Computed values

We ran r2SCAN+rVV10 on Sr2ZnP2 in Cmc21, no. 36 and found that its shear modulus of elasticity is 29 GPa and its E-modulus is 74 GPa. When La7Ta3W4O30 in P-1, no. 2 is calculated with r2SCAN+rVV10, the mass density is 7.91 g/cm³, the decomposition energy (negative if stable) is -7 meV atom⁻¹ and the cohesive energy per atom is 7.24 eV atom⁻¹. When Pb3Mg2O8 in P63mc is calculated with HSE06 with spin-orbit coupling where it matters, over all directions, the electron effective mass m* is 0.27 m₀. We ran DFT-r2SCAN on Ru3Pd in Fm-3m, no. 225 and found that its mass density is 11.88 g/cm³, its decomposition energy (negative if stable) is 529 meV atom⁻¹, its cohesive energy per atom is 5.21 eV atom⁻¹ and its DOS(E_F) is 0.85 per eV per atom. We ran DFT-r2SCAN on the (112) surface plane of GdMnAl4 in Cmcm, no. 63 and found that its work function φ is 4.1 eV. We ran DFT-r2SCAN on argyrodite-type Ag7TaS6 in Pc, no. 7 and found that its V/N is 21 A^3/atom. Experiment gives it a volume of 20.77 Å³/atom (diffraction). We ran DFT-r2SCAN on Fe5Al6 in Immm and found that its mean energy for a set of vacant lattice sites is 0.44 eV. We ran DFT-r2SCAN on V6SiC3 in P21/m and found that its V/N is 11 A^3/atom.